Task: estimate the DFT-r2SCAN result for tetragonal Zr2PdAl2 [P4/mbm].
Answer: volume 18.4 Å³/atom

Q: What does SOGGA give for monoclinic Pd2Cu5 [C2/m]?
A: The volume is 12.2 Å³/atom.

Task: estimate the DFT-r2SCAN result for orthorhombic Sc4BiTe3 [Pmm2].
Answer: volume 26.3 Å³/atom

Task: estimate the DFT-r2SCAN result for tetragonal Sc3NiZn2 [P4/mmm].
Answer: volume 17.5 Å³/atom

Q: What does DFT-PBEsol give for Lu2S3O [Cm]?
A: The volume is 19.2 Å³/atom.

Task: estimate the DFT-PBEsol result for triclinic ordered In0.25Ga0.75SeTe [P1].
Answer: volume 27.2 Å³/atom

Task: estimate the rev-vdW-DF2 result for monoclinic W2Re3S6Se4 [Cm].
Answer: volume 18.9 Å³/atom

Experimentally, Sb2OS2 (P-1) has a volume of 22.01 Å³/atom (diffraction).
Q: What does DFT-r2SCAN give for monoclinic Sb2OS2 (antimony oxysulfide) [C2/m]?
A: The volume is 22.8 Å³/atom.

Task: estimate the DFT-HSE06 result for Ru4SbAs3S4 [P1].
Answer: volume 16.5 Å³/atom

Task: estimate the PET-OMAD-S+D3(BJ) (machine-learned potential) result for Cs2RbNa15As6 [P31m].
Answer: volume 26.9 Å³/atom

Q: What does DFT-PBEsol give for tetragonal Cu4MnTe4 [I-42m]?
A: The volume is 22.4 Å³/atom.

Task: estimate the MACE-MPA-0+D3(BJ) (machine-learned potential) result for Cd2GeSe4 [Fmm2].
Answer: volume 28.0 Å³/atom

Task: estimate the MACE-MPA-0 (machine-learned potential) result for Sc6Pt4AlGa [C2/m].
Answer: volume 19.1 Å³/atom

Q: What does optB88-vdW give for LiAgF2 [P4/mmm]?
A: The volume is 13.5 Å³/atom.

Q: What does DFT-HSE06 give for tetragonal Pt3Ge [I4/mcm]?
A: The volume is 15.1 Å³/atom.

Q: What does DFT-HSE06 give for monoclinic ordered Hg0.5Zn0.5S0.75Se0.25 [Cm]?
A: The volume is 23.6 Å³/atom.

Task: estimate the PET-OMat-S (machine-learned potential) result for tetragonal FeAlGe [P4/nmm].
Answer: volume 14.4 Å³/atom

Task: estimate the DFT-PBEsol result for Co2ZrSi2 [I4/mmm].
Answer: volume 13.1 Å³/atom

As measured, TiAu (Pm-3m) has a volume of 17.23 Å³/atom (diffraction).
Q: What does DFT-r2SCAN give for B19 TiAu [Pmma]?
A: The volume is 16.9 Å³/atom.

Task: estimate the DFT-r2SCAN result for monoclinic ordered La2Br2.5Cl0.5 [C2/m].
Answer: volume 31.8 Å³/atom

Task: estimate the DFT-PBEsol result for tetragonal Hf8Ni3Ge [P422].
Answer: volume 17.7 Å³/atom

Q: What does PET-OMat-S (machine-learned potential) give for monoclinic Sn6Si5C [Cm]?
A: The volume is 25.7 Å³/atom.

Q: What does MACE-MPA-0 (machine-learned potential) give for orthorhombic Ag4Ga3 [Fmm2] (remark: doubtful)?
A: The volume is 17.9 Å³/atom.

Task: estimate the DFT-PBEsol result for orthorhombic ordered Sc4SnSe0.5S2.5 [Immm].
Answer: volume 19.2 Å³/atom

Task: estimate the DFT-PBEsol result for Au6Ag5Ge [C2/m].
Answer: volume 16.9 Å³/atom

Q: What does PET-OMat-S (machine-learned potential) give for orthorhombic Ti2Ta2Pt4Al5Cu3 [Fmm2]?
A: The volume is 15.1 Å³/atom.

Q: What does DFT-PBEsol give for TaTi3Co12 [Immm]?
A: The volume is 11.4 Å³/atom.

Q: What does PET-OMat-S (machine-learned potential) give for La2AlInSe4 [Pm]?
A: The volume is 26.0 Å³/atom.

In experiments on LaCuSO (P4/nmm), the volume is 17.00 Å³/atom (diffraction).
Q: What does MACE-MPA-0 (machine-learned potential) give for LaCuSO [R3m]?
A: The volume is 22.9 Å³/atom.

Task: estimate the GFN1-xTB (tight binding) result for Al5Ga3P4As4 [Cm].
Answer: volume 23.4 Å³/atom

Q: What does DFT-PBEsol give for cubic ScMnRh2 [Fm-3m]?
A: The volume is 14.7 Å³/atom.

Q: What does DFT-r2SCAN give for orthorhombic Cs2MgSi [Cmcm]?
A: The volume is 42.4 Å³/atom.